MnP-type NiSi in Pnma, biaxial ε$_{∥}$ = -1.2%, (001) plane | LDA | calculated energy band gap 0.00 eV [experiment: unstrained NiSi (Pnma): band gap = 0 eV (a metal, no gap)]
cubic PbGe in F-43m | LDA | electronic density of states near the Fermi level (within about 0.2 eV) 0.164 states/eV per atom | ⟨v$_{F}$⟩ 8.418 10⁵ m/s
trigonal Ge$_{11}$C in P3m1 | PBE | C33 165.4 GPa | C44 38.67 GPa
T-La$_{2}$CuO$_{4}$ in I4/mmm, biaxial ε$_{∥}$ = +3.6%, (110) plane | PBEsol | electronic density of states near the Fermi level (within about 0.2 eV) 0.137 states/eV per atom | elastic strain energy 23.12 meV per atom | average in-plane stress (tensile positive) 7.639 GPa
hcp Rh in P63/mmc | PBE (remark: doubtful) | ⟨v$_{F}$⟩ 3.665 10⁵ m/s
orthorhombic Fe$_{6}$Co$_{5}$Ni in Cmmm | PBEsol | average volume per atom 11.0 Å³ per atom
TeMoO$_{6}$, two-dimensional (2D) nanosheet | PBEsol (remark: doubtful) | ionization potential 8.01 eV
rhombohedral HgGaSn$_{2}$O$_{6}$ in R3, biaxial ε$_{∥}$ = +3%, (0001) plane | PBEsol | average volume per atom 12.8 Å³ per atom
orthorhombic BaPbZr$_{2}$O$_{6}$ in Pmm2 | PBE | ΔH$_{f}$ -2.88 eV/atom
Li2BiNbO6 in R3 | r²SCAN (remark: doubtful) | harmonic average of the effective mass of holes over crystal directions 2.257 m₀
tetragonal Na$_{3}$AuO$_{3}$ in P4$_{2}$/mnm | SevenNet-l3i5 (machine-learned potential) | average volume per atom 15.0 Å³ per atom
TiSiO4 in R-3m, at 4 GPa | PBE | calculated energy band gap 3.30 eV